* Bi2Sb2Se3Te3 in Pm: r2SCAN+D3(BJ) (remark: doubtful: it includes the strain energy of another functional's geometry) E_form -0.3 eV per atom
* tsumgallite (HGaO2): PBEsol E_form -1.7 eV per atom [expt.: formation enthalpy -705.1 kJ/mol (powder, from solubility measurements and heat-capacity entropy)]
* FeCoNi in P3m1: PET-OMat-S (machine-learned potential) E_form 0.0 eV per atom
* Ba4Hf2ZrPbO12 in I4/mmm: SevenNet-l3i5+D3(BJ) (machine-learned potential) E_form -3.0 eV per atom
* Cd3S2Se in P-3m1: r2SCAN E_form -0.7 eV per atom
* YSc5N6 in C2/m: PET-OMAD-S (machine-learned potential) E_form -2.0 eV per atom
* InGaBiI in P6_3mc: PBE E_form -0.1 eV per atom
* RuPd2NiGe2 in P4/nmm: PBE E_form -0.2 eV per atom